| crystal | space group | functional | bulk modulus [GPa] | experimental value |
|---|---|---|---|---|
| K2NaYF6 | P2_1/c | DFT-r2SCAN | 41 | - |
| CeBC | C2/m | DFT-r2SCAN | 97 | - |
| NaAgS | Fddd | r2SCAN+rVV10 | 38 | - |
| Ni2Al2Si | P-3m1 | DFT-PBE | 148 | - |
| MnCrIr2O5F3 | Pmn21 | r2SCAN+U | 181 | - |
| YHg2 | P6/mmm | DFT-PBE | 62 | - |
| GdNb2B6 | P6/mmm | DFT-r2SCAN | 241 | - |
| Cu4Zn3 | C2/m | DFT-r2SCAN | 138 | - |
| BaNi3In4Ga | P6/mmm | DFT-r2SCAN | 53 | - |
| EuBe2As2 | P-3m1 | DFT-r2SCAN | 73 | - |
| CuPF6 (copper(I) hexafluorophosphate) | R-3 | DFT-r2SCAN | 24 | - |
| ordered Hf0.5Ti0.5O2 | P2_1 | DFT-r2SCAN | 205 | Hf0.5Ti0.5O2 (columbite-type (alpha-PbO2), disordered cations, Pbcn): bulk modulus 147 GPa (ceramic, 300 K, high-pressure x-ray diffraction) |
| B7C10N3 | P-4m2 | DFT-r2SCAN | 366 | - |
| TlSeO3F | P-1 | r2SCAN+rVV10 | 24 | - |
| LiTaO2F2 | I-4m2 | r2SCAN+rVV10 | 87 | - |
| Li4GdAs2 | R-3m | r2SCAN+rVV10 | 51 | - |